First-principles data

GFN1-xTB (tight binding) gives trigonal Si₉C₇ in P3m1, no. 156 (at a pressure of 4 GPa) an electronic DOS in a window of about ±0.4 eV centered on the Fermi energy of 0.172 states/eV per atom.
MACE-MPA-0 (machine-learned potential) predicts that Li2RuO3 in C2/c (C2 order with 56% unlike pairs) has a bulk modulus K of 96 GPa.
PBEsol gives Zr2Ta3Cr in R-3m (-1.2% uniaxial strain along [1-100]) an average volume per atom of 18.4 A^3/atom.
PBEsol gives cubic HgPbCs₂Cl₆ in Fm3̄m, no. 225 (uniaxially strained by -3.6% along [111], zero transverse strain) a directionally averaged hole effective mass (harmonic mean) of 0.424 m_e, an E_strain of 6.232 meV/atom and a σ (uniaxial, tension positive) of -1.536 GPa.
PET-OMAD-S (machine-learned potential) predicts that V7Rh in Im-3m has an enthalpy of formation of -0.18 eV per atom.
PBEsol predicts that CaLaBiZrO6 in R3 (on the lattice of SrLaBiZrO6) has an absorption edge at α = 10 μm⁻¹ of 3.900 eV, a R at 589 nm of 16.68 %, a refractive index at a wavelength of 589 nm of 2.381, an Im(ñ) at 589 nm of 0.000, a refractive index at a wavelength of 193 nm of 1.899 and an Im(ñ) at 193 nm of 1.647.
PBEsol predicts that tetragonal Al₈Cu in I4/mmm, no. 139 (under biaxial strain of +2% in the (001) plane, other dimensions fixed) (remark: doubtful) has an E_strain of 8.352 meV/atom.
BLYP gives tetragonal PbIrBa in P4/nmm, no. 129 (remark: doubtful: it includes the strain energy of another functional's geometry) an enthalpy of formation of -0.22 eV per atom.
HSE06 gives CrB-type LaGa in Cmcm a computed energy gap of 0.00 eV.
r2SCAN+D3(BJ) predicts that CH3N3O2Se in P-1 (at 8 GPa) has a first-shell N bond distance (max.) of 1.227 angstrom and a volumetric strain of -20.88 %.
MACE-MPA-0 (machine-learned potential) gives tetragonal CuSr₂LiO₄ in P4/mmm, no. 123 a lowest zone-centre optic mode frequency (negative when imaginary) of 107.2 cm^-1.
PBEsol predicts that tetragonal CuRu₉Fe₂ in P4/mmm, no. 123 has an a-axis lattice constant of 3.704 angstrom, a lattice parameter c of 11.15 angstrom, a density ρ of 11.78 g/cm3, a mean nearest-neighbour distance of 2.585 angstrom, a min. Ru–1NN distance of 2.561 angstrom and a first-shell Ru bond distance (max.) of 2.666 angstrom.
PBEsol gives cubic La₆C₂SnSb in Fm3̄m, no. 225 a bulk modulus K of 68 GPa.
optB86b-vdW predicts that monoclinic Ni₃Pt₄W₂ in C2/m, no. 12 (uniaxially strained by +2.4% along [100], zero transverse strain) has a computed energy gap of 0.00 eV.
PET-OMAD-S (machine-learned potential) gives BiTe in F-43m an enthalpy of formation of 0.31 eV per atom. Experiment gives BiTe (P-3m1) a formation enthalpy of -34 kJ/mol, or -0.1762 eV/atom (298 K, EMF of concentration cells).
HSE06+D3(BJ) gives CTe2 in Pbcn (at 0.5 GPa) a computed minimum direct band gap of 0.907 eV and a directionally averaged hole effective mass (harmonic mean) of 0.231 m_e.